DFT results

[PBE0-1/3] SnGe3O8 in C2/m, V substituting for Ge (site 2 of 2), 1 in 9: calculated largest eigenvalue gap in the neighborhood of the Fermi level = 5.115 eV, calculated ε(lowest unoccupied) − ε(highest occupied) = 5.115 eV, net μ_spin per cell = 1 μB, maximum site-projected spin moment = 0.872 μB
[GGA-PBEsol] Mg3Cd2Zn3O8 in P3m1, neutral Zn-on-Cd antisite (site 1 of 2), 64-atom cell: calculated largest eigenvalue gap in the neighborhood of the Fermi level = 0.622 eV, calculated ε(lowest unoccupied) − ε(highest occupied) = 0.622 eV
[r²SCAN] monoclinic SSeZn2 in Cm: calculated largest eigenvalue gap in the neighborhood of the Fermi level = 2.045 eV, calculated ε(lowest unoccupied) − ε(highest occupied) = 2.045 eV
[HISS] orthorhombic In2N4ScY in Cmmm, neutral O interstitial (O_i), periodic cell with 32 atoms: calculated largest eigenvalue gap in the neighborhood of the Fermi level = 1.942 eV, calculated ε(lowest unoccupied) − ε(highest occupied) = 1.942 eV
[GGA-PBEsol] Zr6CI12 in R-3, Br substituting for I (3-fold site), 1 in 24: calculated largest eigenvalue gap in the neighborhood of the Fermi level = 0.941 eV, calculated ε(lowest unoccupied) − ε(highest occupied) = 0.263 eV
[HSE] trigonal Cd5MgS6 in P3m1, neutral Cd antisite on the Mg site (CdMg), periodic cell with 48 atoms: calculated largest eigenvalue gap in the neighborhood of the Fermi level = 2.368 eV, calculated ε(lowest unoccupied) − ε(highest occupied) = 2.368 eV
[r²SCAN] K2NaSbCl6 in R3, Ra substituting for K (site 2 of 2), 1 in 8: calculated largest eigenvalue gap in the neighborhood of the Fermi level = 3.087 eV, calculated ε(lowest unoccupied) − ε(highest occupied) = 0.017 eV
[HSE] α-P2Zn3 in P42/nmc, substitutional Se impurity at the P site (SeP) (site 2 of 3), 1 in every 16 substituted: calculated largest eigenvalue gap in the neighborhood of the Fermi level = 1.137 eV, calculated ε(lowest unoccupied) − ε(highest occupied) = 0.000 eV; vs lab value: undoped P2Zn3 (P42/nmc): band gap 1.5 eV
[DD-PBE0] rhombohedral Lu4O9Sr3 in R3: calculated largest eigenvalue gap in the neighborhood of the Fermi level = 5.850 eV, calculated ε(lowest unoccupied) − ε(highest occupied) = 5.850 eV
[HISS] orthorhombic AsCsNa2 in Pmmn: calculated largest eigenvalue gap in the neighborhood of the Fermi level = 0.964 eV, calculated ε(lowest unoccupied) − ε(highest occupied) = 0.964 eV
[HSE] Na2YInI6 in R3, neutral Na vacancy (site 2 of 2), 30-atom cell: calculated largest eigenvalue gap in the neighborhood of the Fermi level = 2.153 eV, calculated ε(lowest unoccupied) − ε(highest occupied) = 0.502 eV, net μ_spin per cell = 1 μB, maximum site-projected spin moment = 0.347 μB
[GGA-PBEsol] trigonal BaMnO6W in P312, neutral interstitial Ba (Ba_i), periodic cell with 27 atoms (remark: doubtful): calculated largest eigenvalue gap in the neighborhood of the Fermi level = 0.986 eV
[TPSS] huanzalaite (MgO4W), substitutional Sb impurity at the W site (SbW), 1 in every 4 substituted: calculated largest eigenvalue gap in the neighborhood of the Fermi level = 2.918 eV, calculated ε(lowest unoccupied) − ε(highest occupied) = 0.000 eV; vs lab value: undoped MgO4W (wolframite, monoclinic, P2/c): band gap 4.06 eV
[HSE] perovskite GaO3Y: calculated largest eigenvalue gap in the neighborhood of the Fermi level = 5.830 eV, calculated ε(lowest unoccupied) − ε(highest occupied) = 5.830 eV
[DSH] Föppl-structure LiO, substitutional Be impurity at the Li site (BeLi) (site 2 of 2), 1 in every 16 substituted (remark: doubtful): calculated largest eigenvalue gap in the neighborhood of the Fermi level = 5.416 eV; vs lab value: undoped LiO (P63/mmc): optical gap 3.0 eV (powder, 295 K, UV/Vis diffuse reflectance)
[HSE] orthorhombic Cd3S2Se2Zn in Cmm2, neutral Cd vacancy (VCd) (site 1 of 2), periodic cell with 32 atoms: calculated largest eigenvalue gap in the neighborhood of the Fermi level = 1.884 eV, calculated ε(lowest unoccupied) − ε(highest occupied) = 0.000 eV
[LAK] monoclinic CdPb6S8Sn in P2/m, neutral interstitial Sn (Sn_i), periodic cell with 32 atoms: calculated largest eigenvalue gap in the neighborhood of the Fermi level = 0.270 eV, calculated ε(lowest unoccupied) − ε(highest occupied) = 0.061 eV
[r²SCAN] triclinic K2O3SW in P-1, substitutional Ta impurity at the W site (TaW), 1 in every 4 substituted: calculated largest eigenvalue gap in the neighborhood of the Fermi level = 2.650 eV, calculated ε(lowest unoccupied) − ε(highest occupied) = 1.036 eV
[BEEF-vdW] orthorhombic Ga5In3P8 in Fmm2: calculated largest eigenvalue gap in the neighborhood of the Fermi level = 0.974 eV, calculated ε(lowest unoccupied) − ε(highest occupied) = 0.974 eV
[vdW-DF-cx] monoclinic FNaO4PY in C2/m: calculated largest eigenvalue gap in the neighborhood of the Fermi level = 5.796 eV, calculated ε(lowest unoccupied) − ε(highest occupied) = 5.796 eV
[HSE] orthorhombic Al2As4BGa in Pmm2, neutral B vacancy (VB), periodic cell with 64 atoms: calculated largest eigenvalue gap in the neighborhood of the Fermi level = 1.053 eV, calculated ε(lowest unoccupied) − ε(highest occupied) = 0.000 eV
[HSE] trigonal HgMgS3Zn in P3m1, neutral Zn vacancy (VZn) (site 2 of 2), periodic cell with 48 atoms: calculated largest eigenvalue gap in the neighborhood of the Fermi level = 1.693 eV, net μ_spin per cell = 2 μB, maximum site-projected spin moment = 0.320 μB
[GGA-PBEsol] monoclinic Cd5STe4 in Cm, substitutional As impurity at the Te site (AsTe) (site 4 of 4), 1 in every 12 substituted: calculated largest eigenvalue gap in the neighborhood of the Fermi level = 0.456 eV, calculated ε(lowest unoccupied) − ε(highest occupied) = 0.000 eV
[DD-r2SCANH] triclinic Bi2Cs2O5 in P1, substitutional N impurity at the O site (NO) (site 5 of 5), 5% N-doped (remark: doubtful): calculated largest eigenvalue gap in the neighborhood of the Fermi level = 1.913 eV, calculated ε(lowest unoccupied) − ε(highest occupied) = 1.913 eV, net μ_spin per cell = 1 μB